LDA run on niobium oxide (NbO2) in Fm-3m finished: volume = 9.7 Å³/atom [expt.: NbO2 (I41/a): volume 11.68 Å³/atom (diffraction)]
PET-OMat-S (machine-learned potential) run on Pd-Cd-Ga-Bi compound PdCdGa4Bi4 in C222, under 4.5 GPa finished: volume = 24.3 Å³/atom
MACE-MPA-0 (machine-learned potential) run on Fe-Co-Pd compound Fe4Co3Pd in Im-3m finished: volume = 12.3 Å³/atom
PET-MAD-S 1.6+D3(BJ) (machine-learned potential) run on Al4PAs3 in Pmm2, (001) plane strained biaxially by +2.25% finished: volume = 22.5 Å³/atom
PET-OMat-S (machine-learned potential) run on InGaSbAs in Pmm2 finished: volume = 29.9 Å³/atom
PET-OMat-S (machine-learned potential) run on MnFeNi2 in Pmmm, -2% biaxial strain in the (100) plane finished: volume = 11.4 Å³/atom
PBEsol run on rhodium niobium oxide (RhNbO4) in I4_1md finished: volume = 11.1 Å³/atom
PBE run on magnesium zinc oxide (Mg3ZnO4) in Cmmm, (001) plane strained biaxially by +2.4% finished: volume = 10.1 Å³/atom
EAM (force field) run on L11 NiCu in R-3m, +1% biaxial strain in the (0001) plane finished: volume = 11.6 Å³/atom
rev-vdW-DF2 run on TaMoSTe3 in P3m1, -1.2% axial strain in the [1-100] direction finished: volume = 24.0 Å³/atom
GFN1-xTB (tight binding) run on Mo4S4Se3Te in Pm (remark: doubtful: it relaxed to a cell whose proportions differ from the given one's by over 8%) finished: volume = 19.0 Å³/atom
PBE+D3 run on AuSbS2 in C2/m, under 0.5 GPa finished: volume = 21.2 Å³/atom
MACE-MPA-0 (machine-learned potential) run on TiGe in F-43m finished: volume = 25.8 Å³/atom
LDA run on B1 TaC finished: volume = 10.8 Å³/atom [expt.: volume 11.04 Å³/atom (diffraction)]
rev-vdW-DF2 run on nickel titanium chloride (NiTiCl6) in R3, (0001) plane strained biaxially by -1.5% finished: volume = 21.5 Å³/atom
PET-OMat-S+D3(BJ) (machine-learned potential) run on copper gallium iodide (CuGaI4) in P2/m finished: volume = 30.2 Å³/atom [expt.: CuGaI4 (I-4): volume 35.91 Å³/atom (diffraction)]
PET-OMAD-S (machine-learned potential) run on Cd4Zn2S3Se3 in P3m1, (0001) plane strained biaxially by +0.75% finished: volume = 24.7 Å³/atom
EAM (force field) run on TiMo6 in Fmmm finished: volume = 15.9 Å³/atom
PBEsol run on Ga2TeSe in R-3m, (11-20) plane strained biaxially by +1% finished: volume = 22.5 Å³/atom
LDA run on Sb6C5Se5 in Cm finished: volume = 21.0 Å³/atom
GFN1-xTB (tight binding) run on Sn2Si3CGe4 in R3m, under 2 GPa finished: volume = 21.4 Å³/atom
PET-OMat-S (machine-learned potential) run on InBiGaAlSb4 in Aem2, (100) plane strained biaxially by -1% finished: volume = 35.0 Å³/atom
PBEsol run on Fe-Co-Pd-Ni compound Fe3CoPdNi in Amm2 finished: volume = 11.6 Å³/atom
PBE run on niobium germanide (NbGe) in Fm-3m finished: volume = 18.4 Å³/atom